rhombohedral CuCrSe₂ in R3m, rhombohedral | DFT-PBEsol | volume: 18.4 Å³ per atom [measured: volume 18.89 Å³/atom (diffraction)]
Fe2Pd in Fd-3m | PET-OMat-S (machine-learned potential) | volume: 12.9 Å³ per atom
Cd4Cl3FAt4 in I-42m | HSE06+D3 | volume: 29.6 Å³ per atom
La2Ag2ZnHgGa4 in C222 | DFT-PBEsol | volume: 20.4 Å³ per atom
rhombohedral As₂O₃ in R3m, rhombohedral | r²SCAN+D3(BJ) | volume: 17.9 Å³ per atom [measured: As2O3 (P21/c): volume 15.41 Å³/atom (diffraction)]
tetragonal ordered Mg₀.₅Zn₀.₅O in P4/mmm, tetragonal, +1% uniaxial strain along [110] | DFT-r2SCAN | volume: 9.6 Å³ per atom
orthorhombic W₃Rh₅ in Amm2, orthorhombic, at 6 GPa | DFT-r2SCAN | volume: 14.1 Å³ per atom
hexagonal ScPt₂Zn₃ in P6/mmm, hexagonal, +1% biaxial strain in the (0001) plane | WC | volume: 16.0 Å³ per atom